DFT results

With DFT (LDA), we obtain for orthorhombic MgMnSeTe (space group Pmm2, No. 25) (remark: not the ground state) a mean atomic volume of 27.9 Å^3/atom. Calculations on hexagonal PbSe (lead selenide) (space group P63/mmc, No. 194) with rVV10 yield an E_form of -0.43 eV atom⁻¹. Experiment gives PbSe (Fm-3m) a formation enthalpy of -23.9 kcal/mol (298 K). With SevenNet-l3i5 (machine-learned potential), we obtain for LiRuY2 (space group Fm-3m) an E_form of -0.28 eV atom⁻¹. Calculations on rhombohedral Ga2O3 (gallium oxide) (space group R-3, No. 148) with PBE0@PBE yield a calculated minimum direct band gap of 5.361 eV. As measured, Ga2O3 (β, C2/m) has a smallest direct gap of 4.9 eV (ARPES). With DFT (PBE), we obtain for hexagonal TaMoCo6 intermetallic (space group P-6m2, No. 187) (-2.25% (0001) biaxial strain) a DOS near E_F (about ±0.2 eV) of 0.950 states/eV per atom. With DFT (PBEsol), we obtain for monoclinic Ga3AsP2O12 (space group C2, No. 5) a calculated band gap of 3.72 eV. With DFT (LDA), we obtain for hexagonal InScO3 (indium scandium oxide) (space group P63/mmc, No. 194) an electron band mass of 0.30 m_0. With PET-OMat-S (machine-learned potential), we obtain for monoclinic Ni3AuCu2Sn2 intermetallic (space group Pm, No. 6) (-1.2% (001) biaxial strain) an energy relative to the unstrained structure of 1.757 meV atom⁻¹ and an average in-plane stress (σ_xx + σ_yy)/2 (tensile > 0) of -1.216 GPa. With PET-OMat-S (machine-learned potential), we obtain for orthorhombic CoAgCu intermetallic (space group Imm2, No. 44) (at a pressure of 9 GPa) a mean atomic volume of 12.8 Å^3/atom. With DFT (r2SCAN), we obtain for cubic InAlO3 (indium aluminum oxide) (space group Pm-3m, No. 221) (remark: doubtful) a DOS near E_F (about ±0.2 eV) of 0.164 states/eV per atom. With DFT (r2SCAN), we obtain for cubic SrB6 (strontium boride) (space group Pm-3m, No. 221) a density of 3.439 g/cm^3, a mean nearest-neighbour (NN) spacing of 1.902 angstrom, a lattice parameter a of 4.191 angstrom and an average distance from the Sr site to its 24 nearest neighbors of 3.084 angstrom. As measured, SrB6 (Pm-3m) has a density of 3.39 g/cm³ (288 K) and a = 4.2 Å (CaB6 type (D21)). Calculations on β-quartz SiO2 (at a pressure of 10 GPa) with DFT (LDA) yield an electron band mass of 0.54 m_0. Experiment gives SiO2 (amorphous) an electron mass of 0.5 m_e (film, tunnelling effective mass, thermally grown thin oxide, Fowler-Nordheim tunnelling). With GFN1-xTB (tight binding), we obtain for Si3Sn (space group P-4m2) (+0.8% biaxial strain in the (001) plane) (remark: without LO-TO splitting) a maximum zone-center phonon frequency (no LO-TO splitting) of 449 cm⁻¹. Calculations on a sheet of CoCrS2Br2 (-0.5% biaxial strain in its plane) with PET-OMat-S (machine-learned potential) yield an energy relative to the unstrained structure of 0.425 meV atom⁻¹ and a mean in-plane stress (σ_xx + σ_yy)/2 (negative in compression) of -0.514 N/m. With r2SCAN+rVV10, we obtain for orthorhombic AlB2N3 (space group Cmcm, No. 63) a calculated band gap of 3.79 eV. Calculations on Li2Cr3SeO8 (space group R-3m) with revTPSS yield a largest local spin magnetic moment μ_spin of 2.668 μ_B. Calculations on hexagonal ZrRuSi (zirconium ruthenium silicide) (space group P-62m, No. 189) (at a pressure of 6 GPa) with DFT (PBE) yield a calculated band gap of 0.00 eV. Experimentally, ZrRuSi (Fe2P type, P-62m) at ambient pressure has a band gap of 0 eV (a metal, no gap). With rSCAN, we obtain for CdB4Ge (space group Pmmm) (remark: doubtful: it includes the strain energy of another functional's geometry) an E_form of 0.58 eV atom⁻¹. With DFT (PBEsol), we obtain for AgCuSnSe3 (space group Cm) (+1.5% uniaxial strain along [100]) an energy relative to the unstrained structure of 1.027 meV atom⁻¹ and a stress along the uniaxial loading direction (positive for tension) of 0.941 GPa. Calculations on tetragonal BaSrTi2O6 (barium strontium titanium oxide) (space group P4/mmm, No. 123) (+2.4% (100) biaxial strain) with DFT (PBE) (remark: doubtful) yield a directional harmonic mean hole mass ⟨1/m_h*⟩⁻¹ of 1.211 m_0. With MACE-MPA-0 (machine-learned potential), we obtain for delafossite CuInO2 (space group R-3m, No. 166) (remark: without LO-TO splitting) a maximum zone-center phonon frequency (no LO-TO splitting) of 581 cm⁻¹. Measurements on it find a highest zone-centre phonon of 678 cm⁻¹ (3-layer polytype, powder, Raman). With DFT (PBEsol), we obtain for orthorhombic TaMoCo2 intermetallic (space group Cmmm, No. 65) (applied [001]–[100] shear of +3.6%) (remark: doubtful: the k-mesh, or the interpolation on it, may be too coarse) a DOS near E_F (about ±0.2 eV) of 0.928 states/eV per atom and an average electron speed at the Fermi level of 3.943 10⁵ m/s. With HSE06@PBE, we obtain for rhombohedral LaLuAl2O6 (lanthanum lutetium aluminum oxide) (space group R32, No. 155) (+1.2% (0001) biaxial strain) a calculated minimum direct band gap of 7.165 eV. Calculations on Fe4Pt (space group I4/mmm) with DFT (r2SCAN) yield a DOS near E_F (about ±0.2 eV) of 0.666 states/eV per atom, a spin polarisation near the Fermi level of -61.30 % and a largest local spin magnetic moment μ_spin of 3.098 μ_B.